1. D023 HfAl₃: DFT (r2SCAN) atomic volume 17 Å³/atom
2. Al2 B6 Mg1 (P6/mmm): DFT (r2SCAN) r2SCAN product λ⟨ω²⟩ of EPC constant and mean square phonon frequency 1209 meV², ω_log 53.5 meV
3. K2 Ni1 S2 (Ibam): r2SCAN+rVV10 net magnetization 0.0 μB/atom
4. Ca2 H6 Rh1 (Fm-3m): linear response in r2SCAN electron-phonon coupling parameter λel-ph 0.26
5. I1 Te1 (P-3m1): r2SCAN with spin-orbit coupling E_inv (r2SCAN, negative for inverted bands) -0.24 eV
6. CsGeF3 (R3m): at 0 K, r2SCAN max. clamped EO coefficient rij 2.60 pm/V, clamped n³r along the optimal direction 10.0 pm/V, maximum ratio of clamped n³r to the dielectric constant in the field direction 0.93 pm/V
7. K2 S3 (Cmc2₁): r2SCAN+rVV10 with independent particles and HSE06's gap ion-clamped dielectric constant within the independent-particle approximation (IPA) 4.05, spread in the absorption edge across light polarizations 0.40 eV, theoretical maximum solar cell efficiency for a film 500 nm thick 11.2 %, abs. coeff. (589 nm) 0.00 per μm
8. double perovskite Ba₂YNbO₆: hybrid DFT (HSE06) calculated minimum direct band gap 4.55 eV, density 6.11 g/cc, energy above the lowest-energy combination of other phases -46 meV per atom; vs experiment: band gap = 3.8 eV (powder, diffuse reflectance), density = 6.11 g/cm³
9. Li1 N3 Ti1 (C2/m): DFT (r2SCAN) density 3.34 g/cc, atomisation energy per atom 5.13 eV/atom
10. thenardite-type Cd₂SiO₄, temperature: 300, carriers: electrons, doping: 19: DFT (r2SCAN) effective polar optical phonon energy 47 meV, longitudinal elastic modulus (AMSET input) 190 GPa
11. Cu1 S1 Tl1 (P4/nmm): hybrid DFT (HSE06) calculated minimum direct band gap 1.54 eV
12. Br1 O1 Tl1 (Pmmn): r2SCAN+rVV10 net magnetization 0.0 μB/atom
13. Au1 Ba1 Ge1 (P2₁3): DFT (r2SCAN) net magnetization 0.0 μB/atom
14. anosovite-type Ta₃N₅: hybrid DFT (HSE06) calculated band gap 2.3 eV
15. Hg2Pt3O8 (P63/mmc): DFT (r2SCAN) density 10.41 g/cc, energy above the lowest-energy combination of other phases 83 meV per atom, atomisation energy per atom 3.62 eV/atom
16. H1 Nb1 (Cmme): r2SCAN with the coupling to phonons linear specific heat coefficient at the r2SCAN level 1.37 mJ/(mol K²)